Computed values

At the SevenNet-l3i5 (machine-learned potential) level, open-framework Si (Si24) (ε_[010] = +0.8%, uniaxial) shows a lowest optical phonon frequency at Γ (imaginary shown as negative) of 58.24 cm^-1.
According to DFT-r2SCAN, AlLaSn (I4/mmm) (remark: doubtful) has a phonon-limited basal-plane resistivity at 300 K of 56.63 μΩ-cm, a 300 K lattice-scattering resistivity along c of 83.80 μΩ-cm, an EPC constant λ of 0.682 and a 300 K electron mean free path of 3.876 nm.
According to vdW-DF-cx, orthorhombic B2 Mn2 Rh1 (Cmmm, No. 65) (shear strain of +3% between the [010] and [001] directions) has a DOS within ~0.2 eV of E$_{F}$ of 0.687 states/eV per atom, a spin polarization ratio near the Fermi energy of -11.57 % and a largest atomic spin magnetic moment of 2.548 Bohr magnetons.
According to DFT-PBEsol, trigonal Mg2 S3 Se1 Zn2 (P3m1, No. 156) (ε_[11$\bar{2}$0] = +2%, uniaxial) (remark: without LO-TO splitting) has a top zone-centre optical mode of 378 cm^-1.
According to OFR2, orthorhombic Mn1 Pd2 (Immm, No. 71) (remark: not the ground state) has a calculated band-gap energy of 0.00 eV.
According to DFT-r2SCAN, rhombohedral B7 Bi3 P2 Sb2 (R3m, No. 160) has a lowest optical phonon frequency at Γ (imaginary shown as negative) of 42.36 cm^-1.
At the PBEsol+DMFT level, rhombohedral Cr1 Hf2 Mn3 (R$\bar{3}$m, No. 166) (ε_[1$\bar{1}$00] = -0.75%, uniaxial) shows a largest long-lived d-shell local moment in the paramagnetic state of 1.144 Bohr magnetons, a maximum instantaneous local moment of a d shell of 2.381 Bohr magnetons and a mass enhancement m*/m of 2.176.
Experiment gives ScOCl (Pmmn) a = 3.465, b = 3.955, c = 8.178 Å (on the paper's own axes). At the r2SCAN+D3(BJ) level, ScOCl (Pmmn) shows a lattice parameter a of 3.459 Å, a unit-cell edge length b of 3.941 Å, a lattice parameter c of 8.099 Å, a crystal density of 2.900 g/cm³, a mean nearest-neighbour distance of 2.213 Å and an average distance between Sc and its 4 nearest neighbours of 2.102 Å.
According to DFT-HSE06, Gd3ScC (Pm-3m) has a DOS within ~0.2 eV of E$_{F}$ of 0.771 states/eV per atom, a spin polarization ratio near the Fermi energy of 45.03 %, a Hill shear modulus of 28.19 GPa, a modulus of elasticity (Hill average) of 74.04 GPa, a c$_{11}$ of 125.2 GPa and a c$_{12}$ of 36.54 GPa.
According to PET-OMAD-S (machine-learned potential), tetragonal Ag1 Cl1 Sr1 Te1 (P4/nmm, No. 129) (remark: without LO-TO splitting) has a top zone-centre optical mode of 228 cm^-1.
According to PET-OMat-S (machine-learned potential), Na2KPS4 (I-42m) has a lowest optical phonon frequency at Γ (imaginary shown as negative) of 71.27 cm^-1.
According to PET-MAD-S 1.6+D3(BJ) (machine-learned potential), Fr2Rb2Ag4Te3Se (Cm) has a cell volume per atom of 34.6 Å³ per atom.
According to DFT-HSE06, monoclinic Ag2 K2 S4 Th1 (C2/m, No. 12) (ε_[100] = -1.6%, uniaxial) has a calculated minimum vertical band gap of 2.456 eV, a strain energy of 1.455 meV/atom and a uniaxial normal stress (compression negative) of -1.138 GPa.
At the DFT-PBEsol level, tetragonal Ca1 O2 Zn1 (P4/mmm, No. 123) shows a Hill shear modulus of 79.39 GPa, a modulus of elasticity (Hill average) of 200.0 GPa, a max. Γ phonon freq. (computed cell) of 504.9 cm^-1, a Poisson's ratio (Voigt–Reuss–Hill average) of 0.259, an isotropic aggregate V$_{P}$ of 7.091 km/s and a polycrystalline transverse sound velocity of 4.042 km/s.
At the PET-OMAD-S (machine-learned potential) level, A15 V3Ge (Pm-3n) (-1% uniaxial strain along [001]) shows a lowest optical phonon frequency at Γ (imaginary shown as negative) of 136.6 cm^-1.
According to DFT-PBEsol, MgY2F8 (C2/m) (+1.5% uniaxial strain along [010]) has a low-frequency dielectric constant of 9.3.
According to DFT-HSE06, LT-ZrMo$_{2}$O$_{8}$ (ε_[001] = +1%, uniaxial) has a calculated band-gap energy of 4.66 eV.
According to DFT-PBEsol, Zn5STe4 (Imm2) (remark: doubtful) has a low-frequency dielectric constant of 11.5.
At the DFT-PBEsol level, tetragonal Cu1 Nb1 Rh2 (P4/mmm, No. 123) shows an intrinsic resistivity at 300 K of 11.5 μΩ-cm.
According to DFT-PBEsol, tetragonal Cs4 Cu1 K1 O2 S1 (P4/mmm, No. 123) (remark: doubtful) has an orientationally averaged effective hole mass (harmonic average) of 2.013 m0.
According to DFT-PBEsol, Ca4AuGa (P4/mmm) has a DOS within ~0.2 eV of E$_{F}$ of 0.716 states/eV per atom, a polarization-averaged intraband plasma energy of 3.906 eV, an in-plane Drude plasma frequency of 4.021 eV, a free-carrier plasma energy in the c direction of 3.665 eV, an orientationally averaged ρλ figure of merit of 19.26 10⁻¹⁶ Ω m² and a basal-plane resistivity scaling figure of merit (ρ$_{0λ}$) of 18.52 10⁻¹⁶ Ω m².
According to r2SCAN+rVV10, hexagonal Mo1 S4 V1 (P$\bar{6}$m2, No. 187) (remark: without LO-TO splitting) has a top zone-centre optical mode of 468 cm^-1.
At the HISS level, monoclinic Bi3 La3 Se1 Te2 Y3 (Cm, No. 8) (pressure: 1 GPa) shows a calculated band-gap energy of 0.00 eV.
At the rigid-ion Morse (force field) level, GeSiO4 (I41md) (+2% uniaxial strain along [110]) shows a cell volume per atom of 9.0 Å³ per atom.